DFT results

Calculations on tetragonal Co$_{5}$Mn$_{2}$Pt (space group No. 99) (+3% (110) biaxial strain) with r²SCAN yield a net magnetization of 2.1 μB/atom.
Calculations on tetragonal Be$_{2}$CdSe$_{4}$Zn (space group No. 121) with PET-OMat-S (machine-learned potential) yield an elastic tensor component C$_{44}$ of 38.05 GPa, an isotropic Poisson ratio (VRH) of 0.282, a polycrystalline longitudinal sound velocity of 4.546 km/s, a polycrystalline transverse sound velocity of 2.507 km/s and a Debye characteristic temperature from elastic data of 298.3 K.
Calculations on tetragonal Br$_{5}$CsSn$_{2}$ (space group No. 140) (uniaxially strained by -1.5% along [110]) with CHGNet 0.3.0 (machine-learned potential) yield an average volume per atom of 38 Å^3/atom. Experimentally, unstrained Br5CsSn2 (I4/mcm) has a volume of 34.36 Å³/atom (diffraction).
With PBEsol, we obtain for rhombohedral CoPt$_{4}$ (space group No. 166) (120° spiral spin structure) a maximum atom-resolved spin moment of 1.704 μB and a near-Fermi-level density of states (DOS, window half-width ≈ 0.4 eV) of 1.544 states/eV per atom.
With SevenNet-0 (machine-learned potential), we obtain for tetragonal C$_{3}$Hf$_{3}$N$_{2}$V$_{2}$ (space group No. 139) an elastic tensor component C$_{44}$ of 79.16 GPa, an isotropic Poisson ratio (VRH) of 0.323, a polycrystalline longitudinal sound velocity of 6.022 km/s, a polycrystalline transverse sound velocity of 3.079 km/s and a Debye characteristic temperature from elastic data of 459.5 K.
With MACE-MPA-0 (machine-learned potential), we obtain for monoclinic Ni$_{2}$Si$_{3}$SnSr$_{2}$ (space group No. 8) (uniaxially strained by -0.75% along [100]) an E(ε) − E(0) of 0.362 meV atom⁻¹ and a σ (uniaxial, tension positive) of -0.773 GPa.
With PBEsol, we obtain for monoclinic HfO$_{10}$SnW$_{2}$ (space group No. 8) (remark: doubtful) an electron effective mass m* of 0.44 m_0.
Calculations on GaAl2BN4 (space group P2/m) with PET-OMat-S (machine-learned potential) yield a formation energy per atom of -0.4 eV per atom.
Calculations on orthorhombic As$_{2}$Cr (space group No. 34) (at a pressure of 2.5 GPa) with HSE06 yield a maximum atom-resolved spin moment of 2.941 μB.
Calculations on orthorhombic Ga$_{2}$MgN$_{4}$Sn (space group No. 25) with RPA@r2SCAN yield a formation energy per atom of -0.3 eV per atom.
Calculations on trigonal AsCd$_{6}$K$_{3}$P$_{5}$Rb$_{3}$ (space group No. 157) with HSE06 yield an average volume per atom of 30 Å^3/atom.
Calculations on monoclinic C$_{16}$F$_{8}$I$_{2}$ (space group No. 14) with rVV10 (remark: doubtful) yield an electron effective mass m* of 2.59 m_0.
With HSE06, we obtain for trigonal BrCuINa (space group No. 156) an average volume per atom of 32 Å^3/atom.
With r2SCAN0, we obtain for trigonal As$_{4}$GeSTe$_{6}$ (space group No. 164) a calculated band gap of 1.0 eV.
Calculations on tetragonal PbTe$_{4}$Zn$_{3}$ (space group No. 121) with HSE06 yield a calculated band gap of 1.1 eV.
Calculations on monoclinic CoCr$_{6}$Mo$_{2}$Nb$_{2}$Ni (space group No. 10) with r²SCAN yield a near-Fermi-level density of states (DOS, window half-width ≈ 0.4 eV) of 1.133 states/eV per atom.
With LDA, we obtain for cubic GaPd (space group No. 221) an elastic tensor component C$_{44}$ of 49.92 GPa, an isotropic Poisson ratio (VRH) of 0.417, a polycrystalline longitudinal sound velocity of 4.557 km/s, a polycrystalline transverse sound velocity of 1.715 km/s and a Debye characteristic temperature from elastic data of 240.3 K.
Calculations on AuSbS2 (space group Pnma) with LDA (remark: doubtful: it includes the strain energy of another functional's geometry) yield a formation energy per atom of -0.1 eV per atom.
With PET-OMat-S (machine-learned potential), we obtain for Rh5Ni4 (space group C2/m) a softest optical mode frequency at q = 0 (negative if unstable) of 102.9 cm-1.
With PBEsol, we obtain for orthorhombic BaSi2 (space group Pnma) (+2.4% biaxial strain in the (100) plane) a directional harmonic mean hole mass ⟨1/m$_{h}$*⟩⁻¹ of 0.483 m_0, an E(ε) − E(0) of 6.620 meV atom⁻¹ and a mean biaxial stress (tension positive) of 1.549 GPa.
With LDA, we obtain for tetragonal AuCd$_{4}$ (space group No. 87) (in the AuAg$_{4}$ lattice) a near-Fermi-level density of states (DOS, window half-width ≈ 0.2 eV) of 0.285 states/eV per atom.
With PBEsol+SOC, we obtain for cubic CoO$_{6}$PSr$_{2}$ (space group No. 225) a near-Fermi-level density of states (DOS, window half-width ≈ 0.2 eV) of 0.381 states/eV per atom, a maximum atom-resolved spin moment of 2.808 μB and a maximum absolute local orbital moment of 0.128 μB.
Calculations on orthorhombic CsGaHg$_{2}$Te$_{4}$ (space group No. 23) with PBEsol yield a calculated band gap of 1.1 eV.
Calculations on tetragonal S (space group No. 139) with r2SCAN+D4 yield a near-Fermi-level density of states (DOS, window half-width ≈ 0.2 eV) of 0.307 states/eV per atom and an average v$_{F}$ of 9.323 10⁵ m/s.
With HSE06, we obtain for Li2HgSiSSe3 (space group Cm) an optical absorption threshold at 10 per micron of 3.017 eV, a reflectance R at λ = 589 nm of 18.72 %, a 589 nm refractive index of 2.526, an optical extinction coefficient at a wavelength of 589 nm of 0.000, a 193 nm refractive index of 2.420 and an optical extinction coefficient at a wavelength of 193 nm of 1.227.
Calculations on trigonal Mn6C (space group P-31m) with r²SCAN yield an average volume per atom of 10 Å^3/atom.
With HSE06, we obtain for L12 FePd$_{3}$ (uniaxially strained by -0.8% along [110]) a net magnetization of 1.1 μB/atom. When unstrained FePd3 (Cu3Au type, Pm-3m) is measured, the saturation moment per atom is 1 μB (approximate value).
With WC, we obtain for rhombohedral Co$_{3}$CuNb$_{2}$ (space group No. 166) (-2% (10$\bar{1}$0) biaxial strain) a near-Fermi-level density of states (DOS, window half-width ≈ 0.2 eV) of 1.288 states/eV per atom.
Calculations on orthorhombic NaS (space group No. 64) with PBEsol (remark: doubtful: it relaxed to a cell whose proportions differ from the given one's by over 8%) yield an electron effective mass m* of 0.56 m_0.
With PET-OMAD-S (machine-learned potential), we obtain for Ti3Ga4 (space group Immm) (+2% uniaxial strain along [100], other dimensions held) an E(ε) − E(0) of 2.804 meV atom⁻¹ and a σ (uniaxial, tension positive) of 2.853 GPa.
Calculations on tetragonal CdHgTe$_{4}$Zn$_{2}$ (space group No. 82) with HSE06 yield an average volume per atom of 32 Å^3/atom.
Calculations on tetragonal Pd$_{5}$TeV (space group No. 123) with PBEsol yield an average volume per atom of 16 Å^3/atom.